Task: estimate the PBE+D3(BJ) result for Ga4TeSe2S in P3m1 (P3m1 ordering, 25% unlike pairs).
Answer: volume per atom 24.9 Å3/atom

Q: What does PBE give for Na2PF in P-6m2 (at 5 GPa)?
A: The density of states within about 0.2 eV of the Fermi energy is 0.136 states/eV per atom.

Q: What does PBE+U give for BaPbTi2O6 in P4/mmm (remark: doubtful)?
A: The hole effective mass mh* harmonically averaged over directions is 1.480 m0.

Task: estimate the PET-MAD-S 1.6 (machine-learned potential) result for B2 RuAl in Pm-3m (+1.2% uniaxial strain along [110]).
Answer: volume per atom 13.3 Å3/atom
In experiments on unstrained RuAl (Pm-3m), the volume is 13.39 Å³/atom (diffraction).

Q: What does PBEsol give for Ti2Nb3CrN6 in P3m1 (-2% uniaxial strain along [11-20])?
A: The lattice parameter a is 3.015 Å, the unit cell dimension c is 14.94 Å, the calculated density is 7.298 g/cm³, the nearest-neighbor distance averaged over all atoms is 2.106 Å, the minimum first-shell distance around Cr is 2.042 Å and the largest Cr–ligand distance in the first coordination shell is 2.072 Å.

Q: What does LDA give for Ga2AlN3 in P3m1 (P3m1 ordering, 33% unlike pairs) (remark: doubtful: it includes the strain energy of another functional's geometry)?
A: The ΔE relative to the P3m1 ordered structure (17% unlike pairs) is 0.041 meV per atom.

Task: estimate the PBE result for NbWO4 in Cmmm (under biaxial strain of +3% in the (001) plane).
Answer: largest Nb–ligand distance in the first coordination shell 2.117 Å and ε⊥ (normal to the (001) plane) -1.859 %

Q: What does PBEsol give for La2CoNbS6 in P4/mmm?
A: The volume per atom is 19.4 Å3/atom.

Q: What does MACE-MPA-0 (machine-learned potential) give for YInO3 in R3c?
A: The elastic constant C44 is 59.19 GPa, the isotropic Poisson ratio (VRH) is 0.325, the speed of sound (longitudinal, polycrystalline) is 6.120 km s⁻¹, the shear sound speed (polycrystalline) is 3.114 km s⁻¹ and the Debye temperature (elastic) is 429.9 K.

Task: estimate the PBE result for CsAgO in I4/mmm (input structure in space group I-4m2).
Answer: total-energy difference E − E_I4/mmm 0.00 meV per atom

Task: estimate the HSEsol result for Co4GeSi3 in R3 (-1.5% biaxial strain in the (0001) plane).
Answer: calculated electronic band gap 0.00 eV

Task: estimate the PBE result for Hf3TiO8 in P4/mmm (same cell size and shape as Hf3ZrO8) (remark: doubtful).
Answer: electron effective mass m* 2.25 m0

Q: What does PBE give for Al2PBr in P-6m2 (remark: doubtful: it includes the strain energy of another functional's geometry)?
A: The formation energy is -0.23 eV/atom.

Q: What does PBE0@PBE give for SnGeO4 in Cmmm (+1% biaxial (001) strain at constant perpendicular cell length)?
A: The calculated smallest direct gap is 3.266 eV.

Q: What does PET-OMAD-S (machine-learned potential) give for zincblende SnGe?
A: The volume per atom is 28.5 Å3/atom.

Task: estimate the PET-MAD-S 1.6 (machine-learned potential) result for In2AsP in P21/m (remark: without LO-TO splitting).
Answer: top zone-centre optical mode 446 1/cm